[DFT (PBE)] O3 Te1 (Pnma, No. 62): atomic volume = 12.4 Å³/atom [expt.: O3 Te1 (R-3c): volume = 11.35 Å³/atom (diffraction)]
[DFT-LDA] TiGe2O6 (C2): atomic volume = 14.0 Å³/atom
[r2SCAN meta-GGA] Ge1 Ni1 Pt3 Si3 (Pm, No. 6): atomic volume = 14.7 Å³/atom
[SevenNet-l3i5 (machine-learned potential)] Co2NiSi6 (Immm): atomic volume = 12.9 Å³/atom
[DFT (PBEsol)] B2 MgAg (Pm-3m, No. 221): atomic volume = 17.7 Å³/atom [expt.: volume = 17.64 Å³/atom (diffraction)]
[DFT (PBE)] D03-type AlV3: atomic volume = 13.9 Å³/atom
[PET-MAD-S 1.6 (machine-learned potential)] Al1 As4 Ga7 Sb4 (Pm, No. 6): atomic volume = 25.8 Å³/atom
[PET-MAD-S 1.6 (machine-learned potential)] Al6 As2 Ga1 In1 P6 (Cm, No. 8): atomic volume = 21.7 Å³/atom
[r2SCAN meta-GGA] C4 Si5 Sn3 (Pm, No. 6): atomic volume = 16.1 Å³/atom
[PET-OMAD-S (machine-learned potential)] As1 In2 N1 (R3m, No. 160): atomic volume = 21.3 Å³/atom
[PET-MAD-S 1.6+D3(BJ) (machine-learned potential)] Mo1 S1 Te1 (Cm, No. 8): atomic volume = 21.8 Å³/atom
[r2SCAN meta-GGA] Ni3 Pd1 Pt2 Si3 (Amm2, No. 38): atomic volume = 13.0 Å³/atom
[MACE-MPA-0 (machine-learned potential)] Ge1 Li1 Tl1 (P63mc, No. 186): atomic volume = 23.0 Å³/atom
[DFT (PBEsol)] C2 Ge5 Si3 (R3m, No. 160): atomic volume = 17.3 Å³/atom
[PET-OMat-S (machine-learned potential)] Pb4 S1 Se2 Te1 (Pmmm, No. 47): atomic volume = 30.6 Å³/atom
[DFT (PBEsol)] Ag1 Cl3 Li2 (Immm, No. 71): atomic volume = 18.0 Å³/atom
[MACE-MPA-0 (machine-learned potential)] In6SbAs5 (P31m): atomic volume = 30.7 Å³/atom
[BLYP+D3(BJ)] Zn5Se4Te (I-4m2): atomic volume = 24.2 Å³/atom
[PET-OMat-S (machine-learned potential)] orthorhombic MgSiN2: atomic volume = 10.9 Å³/atom
[PET-MAD-S 1.6+D3(BJ) (machine-learned potential)] InGaAl2O6 (P-3m1): atomic volume = 10.1 Å³/atom
[DFT-LDA] Li2 Nb1 O6 Ta1 (R3, No. 146): atomic volume = 10.2 Å³/atom
[DFT (PBE)] A15 Nb3Ge (Pm-3n, No. 223): atomic volume = 17.2 Å³/atom [expt.: volume = 17.25 Å³/atom (diffraction)]
[DFT (PBE)] Mg8 S6 Se1 Te1 (Pm, No. 6): atomic volume = 24.7 Å³/atom
[AM05] Pb1 Se4 Sn3 (Pm-3m, No. 221): atomic volume = 27.0 Å³/atom
[DFT (PBEsol)] Tl3GeF7 (P4/mbm): atomic volume = 17.0 Å³/atom
[DFT (PBEsol)] zinc-blende InP (F-43m): atomic volume = 25.4 Å³/atom [expt.: volume = 25.41 Å³/atom (diffraction)]
[DFT (PBE)] Cs2 Te3 (Cmc21, No. 36): atomic volume = 47.4 Å³/atom
[DFT (PBEsol)] C1 Si1 (P63/mmc, No. 194): atomic volume = 8.4 Å³/atom [expt.: C1 Si1 (R3m): volume = 10.33 Å³/atom (diffraction)]
[PET-OMat-S+D3(BJ) (machine-learned potential)] Zn3CdCl8 (R-3m): atomic volume = 22.3 Å³/atom
[PET-OMat-S (machine-learned potential)] Al2 As1 Ga1 In1 P3 (Cm, No. 8): atomic volume = 22.8 Å³/atom
[r2SCAN meta-GGA] hcp Zn (P63/mmc): atomic volume = 14.2 Å³/atom [expt.: volume = 15.21 Å³/atom (diffraction)]
[PET-OMAD-S (machine-learned potential)] Sr6N2BiSb (Fm-3m): atomic volume = 27.3 Å³/atom